DFT results

With DFT-PBEsol, we obtain for Pd/H/2-layer Si/GaAs(110) a log10 of the density of mid-gap states of 13.82 per eV and cm² and a work of separation of 2.80 J/m².
Calculations on double perovskite Ba₂YSbO₆ (space group Fm3̄m) with TASK yield a calculated excess of the least direct gap over the band gap in TASK of 0.04 eV.
With HSE06+D3, we obtain for antifluorite K₂PdCl₆ a calculated band gap of 2.26 eV.
With DFT (r2SCAN), we obtain for the (10-10) surface of Pt5Sn (space group P-62m) a work function of 5.06 eV.
Calculations on MgIr₃B₄ (space group P6₃/m) with DFT (r2SCAN) yield a volume of 10.6 Å³/atom.
Calculations on the (0001) surface of Ba2PtAg (space group P-3m1) with DFT (r2SCAN) yield a work function of 2.42 eV.
Calculations on CsSbF₆ (space group R3̄) with DFT (r2SCAN) yield a volume of 18.1 Å³/atom. In experiments on it, the volume is 18.62 Å³/atom (diffraction).
Calculations on ZnInGaS₄ (space group I4̄) with r²SCAN+rVV10 yield a formation energy of -0.85 eV/atom.
Calculations on a (001)-oriented ErFe₂B₂ surface (space group I4/mmm) with learned potential, on a structure that it relaxed and DFT didn't yield an adsorption energy of H by a learned potential, on a structure that it relaxed and DFT didn't of -0.73 eV, an adsorption energy of N by a learned potential, on a structure that it relaxed and DFT didn't of -1.13 eV and an adsorption energy of H less that of N by a learned potential, on a structure that it relaxed and DFT didn't of 0.40 eV.
Calculations on SrAl₂S₄ (space group I4̄) with hybrid DFT (HSE06) yield a calculated band gap of 5.02 eV.
With VASP (PBEsol), we obtain for WSe₂ grown at 950 °C with anion share 0.7, incorporating 30% WS₂ and 10^20.68 niobium atoms per cm³ a log10 of the holes per cm³ of 20.68, an acceptor level of 0.0881 eV, a log10 of the solubility per cm³ of 21.05 and a supersaturation of -0.252 eV.
Calculations on a (130)-oriented Li₂BaI₄ surface (space group Cccm) with r²SCAN+rVV10 yield a surface energy of 0.25 J/m2.
With DFT (r2SCAN), we obtain for CsBi₂F₇ (space group Immm) an electronic permittivity by r2SCAN of 2.74.
With DFT (r2SCAN), we obtain for Nd₂O₂Se (space group P3̄m1) a formation energy of -3.30 eV/atom.
Calculations on CsSrNi₄As₄ (space group P4/mmm) with DFT-PBE yield a calculated band gap of 0.00 eV.
With r²SCAN+rVV10, we obtain for calcite LuBO3 (space group R-3c) a magnetic moment of 0.00 μB/atom.
With r²SCAN+rVV10, we obtain for a (001)-oriented MgMo₄B₄ surface (space group Pmmn) a work function of 2.78 eV.
With r²SCAN+rVV10, we obtain for Li₂PbZnO₄ (space group P2/m) a formation energy of -1.60 eV/atom.
With r²SCAN+rVV10, we obtain for CuFeS₂ (space group I4̄2d) a volume of 17.8 Å³/atom. As measured, CuFeS2 (I-42d) has a volume of 18.22 Å³/atom (diffraction).
With RPBE, we obtain for a (101)-oriented LaNiSn surface (space group Pnma) an adsorption energy of whole N2 in RPBE of -0.64 eV.
With DFT (r2SCAN), we obtain for DyTi₂Ga₄ (space group I4/mmm) a density of 7.22 g/cm³, an energy above competing phases of 19 meV/atom and a states at Fermi level of 0.43 per eV per atom.
Calculations on Be₂AlCN (space group P6₃/mmc) with hybrid DFT (HSE06) yield a calculated band gap of 2.99 eV.
With r²SCAN+rVV10, we obtain for Na2CdCl4 (space group Pbam) a magnetic moment of 0.00 μB/atom.
Calculations on GaP (1 µm, 1e15 cm⁻³ doping) with VASP (mBJ) yield a breakdown voltage of 54.2 V and an electrons' drift velocity at breakdown of 0.666 10⁷ cm/s.
Calculations on CsSiHSe (space group P2₁/m) with r²SCAN+rVV10 yield a formation energy of -0.70 eV/atom.
With our DFT code (PBEsol), we obtain for HfO2: polar orthorhombic HfO2 with 1 La and 1 Zr added, and 2 Hf and 1 O removed, in charge state −2, structure 18ab95 an energy from the start of -0.46 eV.
Calculations on ScTiSb (space group Cmcm) with r²SCAN+rVV10 yield a calculated band gap of 0.00 eV.
Calculations on the (P, Be) pair in the Al₆Ga₃₀N₃₆ host with HSE06 with charge correction, and PBE+U band edges corrected to HSE06 yield a level above the valence edge of 1.339 eV and a luminescence energy of 1.85 eV.
Calculations on RbLuSe₂ (space group P6₃/mmc) with r²SCAN+rVV10 yield a magnetic moment of 0.00 μB/atom.
With DFT-PBE, we obtain for a (105)-oriented ThGa₂ surface (space group I4₁/amd) a surface energy of 1.22 J/m2.
With DFT (r2SCAN), we obtain for the (100) surface of CaPdPtSi2 (space group I4mm) a surface energy of 1.14 J/m2.
With r²SCAN+rVV10, we obtain for KBiO2 (space group C2/c) a formation energy of -1.54 eV/atom.